CeH2P2O6 (space group P-3m1), sheet, 2 layers by HISS -> calculated minimum direct band gap 4.052 eV
La2Hf2O5Se2(1 0 1) surface (space group I4/mmm), thickness t = 4.0 Å by HSE06 -> calculated minimum direct band gap 3.317 eV
Ca2SnTe3(1 0 0) surface (space group Immm), thickness t = 8.9 Å by HISS -> calculated minimum direct band gap 1.344 eV
In3GaAl2N6 (space group C2), (100) surface, 9.9 Å film by HSEsol -> calculated minimum direct band gap 2.058 eV
AcTlSe2 (space group R-3m), (11-20) surface, 13.5 Å film by r²SCAN -> calculated minimum direct band gap 2.083 eV
LiBeN(0 0 1) surface (space group P21/c), thickness t = 7.1 Å by N12 -> calculated minimum direct band gap 1.684 eV
La3NTeSe (space group P21/m), (110) surface, 3.8 Å film by HSE03 (remark: doubtful: the gap is so narrow that the bands may be crossed or inverted) -> calculated minimum direct band gap 0.118 eV
Cd2ZnSe3(10-10) surface (space group P31m), thickness t = 6.3 Å by WC -> calculated minimum direct band gap 2.157 eV [observed: bulk Cd2ZnSe3 (alloy, P63mc): band gap 1.99 eV (295 K, photoluminescence)]
Be2HgZnS4 (space group Cm) by HSE06 -> calculated minimum direct band gap 2.819 eV, reciprocal of the direction-averaged inverse hole effective mass 0.559 m0
tellurium disulfide (space group C2), free-standing 2D crystal, 4-layer slab by sX-LDA -> calculated minimum direct band gap 2.175 eV
actinium oxychloride(1 0 0) surface (space group P4/nmm), thickness t = 8.4 Å by r²SCAN -> calculated minimum direct band gap 4.750 eV
Na2PtS2 (space group Immm) by rSCAN -> calculated minimum direct band gap 1.781 eV
KAuO2 (space group Cmcm), (100) surface, 8.7 Å film by r2SCAN+D4 -> calculated minimum direct band gap 1.821 eV
KLi2Sb, thin film exposing the (010) face, ca. 14 Å thick, in the ordered crystal's own setting, outermost Li sites occupied by In by LDA -> calculated minimum direct band gap 1.106 eV
RbAgO2(1 0 0) surface (space group C2/c), thickness t = 16.3 Å by PBEsol -> calculated minimum direct band gap 0.818 eV
Sr2Sn3O8(1 1 0) surface (space group C2/m), thickness t = 11.1 Å by HSE06 -> calculated minimum direct band gap 3.675 eV
TiCl2 (space group R3m), sheet, 3 layers by HSE06+D3(BJ) -> calculated minimum direct band gap 1.500 eV, reciprocal of the direction-averaged inverse hole effective mass 0.454 m0
GaInAs2 (space group Pmc21) by HSE06 -> calculated minimum direct band gap 0.705 eV [observed: Ga0.5In0.5As (alloy, F-43m): band gap 0.72 eV (polycrystal, 300 K, direct, n = 5e16 to 2.5e18 cm-3, photoconductivity)]
potassium tantalate(0 1 0) surface (space group C2/c), thickness t = 10.6 Å by HISS -> calculated minimum direct band gap 5.542 eV [observed: bulk KTaO3 (Pm-3m): smallest direct gap 4.35 eV (single crystal, spectroscopic ellipsometry)]
Hf4ZrSe10 (space group C2/m) by r2SCAN+D3(BJ)-ATM -> calculated minimum direct band gap 1.162 eV
germanium disulfide(0 1 0) surface (space group Fdd2), thickness t = 20.7 Å by HISS -> calculated minimum direct band gap 3.265 eV
LiTlSe2(1 1 0) surface (space group I-42d), thickness t = 4.2 Å by sX-LDA -> calculated minimum direct band gap 2.170 eV
InGaSb2 (space group Pmc21) by HISS -> calculated minimum direct band gap 0.642 eV, reciprocal of the direction-averaged inverse hole effective mass 0.094 m0 [observed: Ga0.5In0.5Sb (alloy, F-43m): band gap 0.43 eV, hole mass 0.28 m_e (polycrystal, 1.8e+19 carriers per cm³, 300 K, p-type, infrared reflectivity)]
LiC2HO2 (space group P-1) by N12 -> calculated minimum direct band gap 3.375 eV